Crystal  Space group  Case  experiment  Theory  Remark  Result
KHgSb  P-6m2  In substituting for Hg, 1 in 8  -  DFT-PBE  -  a-axis length 4.914 angstrom; cell parameter along the c axis 5.384 angstrom; avg. dopant–NN distance (3 neighbors) 2.845 angstrom; relative change in mean atomic volume 1.181 %
MoSSe  Cm  Mo-site vanadium (next to 2 S and 4 Se), substitution level 1/8  MoSSe (P3m1): optical gap = 1.68 eV (film, 1 layer, photoluminescence)  HSE03  -  calculated maximum bandgap in the neighbourhood of the Fermi energy 0.559 eV; calculated gap between the highest occupied and lowest unoccupied levels 0.000 eV
RhCo2 (010)  Immm  9.0 Å thick film  -  DFT-PBE  -  mean nearest-neighbor separation 2.507 angstrom; separation of the film's two opposite outermost atomic planes 7.216 angstrom; minimum nearest-neighbour distance 2.468 angstrom
Hf4Zr2Ni3Pt3Ge6  Pmm2  -  -  PET-OMat-S (machine-learned potential)  -  atomic volume 18.3 Å³ per atom
cristobalite-type BPO4  -  point defect Ge(B), substitution level 1/5  -  DFT-PBE  -  calculated maximum bandgap in the neighbourhood of the Fermi energy 3.162 eV; calculated gap between the highest occupied and lowest unoccupied levels 0.303 eV
ScGaO3  C2/m  -  -  DFT-PBE  -  G_H 64.66 GPa; Young's modulus (Voigt–Reuss–Hill average) 168.6 GPa; VRH Poisson's ratio 0.304; longitudinal sound velocity v_l (polycrystalline) 7.193 km s⁻¹; shear sound speed (polycrystalline) 3.819 km s⁻¹
GeSc2Se2Te2 (100)  Imm2  8.4 Å thick film  -  DFT (LDA)  -  calculated minimum vertical band gap 0.550 eV
SnSi3Ge4  Cm  neutral Si-on-Ge antisite (site 2 of 4), 32-atom cell, from the pure elements  -  DFT-PBE  doubtful  ΔE_f 0.03 eV